Computed values

The (110) facet of zinc-blende CdSe (6.6 Å thick layer) was studied in GGA-PBE, where its γ_surf equals 0.29 J/m^2. The (11-20) facet of geikielite (MgTiO3) (5.1 Å thick layer) was studied in GGA-PBEsol, where its EA equals 3.61 eV. The (110) facet of intermetallic Fe2CoNi [Pmmm] (4.0 Å thick layer) was studied in MEAM (force field), where its γ_surf equals 2.11 J/m^2. A Sb substitutional on Se (SbSe) (site 4 of 4) in Sn3S2Se4 [P3m1] (1 out of 16) was studied in PBE+D3(BJ), where its length of lattice vector a equals 3.797 angstrom, its lattice parameter c equals 17.77 angstrom, its average distance from the impurity site to the 3 nearest atoms equals 2.713 angstrom and its atomic volume change ΔΩ/Ω_0 equals -0.454 %. Within LAK, the (10-10) facet of wurtzite InSb [P6_3mc] (12.1 Å thick layer) (remark: doubtful: it includes the strain energy of another functional's geometry) is found to have a γ_surf of 0.38 J/m^2. Within DFT-LDA, a neutral Cd vacancy (VCd) (site 4 of 4) in Cd4Hg2SSe5 [P3m1] (periodic cell with 36 atoms) (remark: doubtful) is found to have a cell spin magnetic moment of 0.203 μ_B and a maximum local spin moment of 0.028 μ_B. Ta3Ge5Si [C2] was studied in GGA-PBEsol, where its separation of the closest pair of atoms equals 2.604 angstrom. Within GGA-PBEsol, the (010) facet of barium strontium rhodium germanide BaSrRh4Ge4 [C2/m] (4.2 Å thick layer) is found to have a ⟨d_NN⟩ of 2.540 angstrom, an extent of the slab's atomic coordinates along the surface normal of 2.296 angstrom and a separation of the closest pair of atoms of 2.382 angstrom. Within GGA-PBE, a (110) film of CoPt (about 11 Å thick, with Pd for the outermost Pt) is found to have a magnetization M of 1.14 μ_B/atom. Within DFT-LDA, a Sn substitutional on Al (SnAl) in intermetallic NiAl [R-3m] (1 out of 16) (remark: doubtful: it includes the strain energy of another functional's geometry) is found to have a substitution energy of 1.59 eV. Na3Ag2Cl5 [C2/m] was studied in GGA-PBE, where its compression modulus equals 30 GPa. The (11-20) surface of Mg2AsCl [R3m] (6.5 Å film) was studied in LAK, where its EA equals 3.68 eV. The (100) facet of lanthanum iron germanide LaFeGe3 [I4mm] (8.6 Å thick layer) was studied in GGA-PBEsol, where its theoretical electronic band gap equals 0.00 eV. A P substitutional on C (PC) (next to 6 Hf) in hafnium tantalum carbide Hf2Ta3C5 [C2/m] (1 out of 15) was studied in GGA-PBEsol, where its DOS within ~0.4 eV of E_F equals 0.266 states/eV per atom. Within PET-OMat-S (machine-learned potential), Ti6BSi2 [P-62m] is found to have a cell volume per atom of 14.7 Å^3/atom. Experiment gives it a volume of 14.86 Å³/atom (diffraction). Within GGA-PBEsol, a Ge substitutional on Si (GeSi) in Mg2SnSiN4 [I-4] (1 out of 4) (remark: doubtful: it includes the strain energy of another functional's geometry) is found to have a substitution energy of 2.37 eV.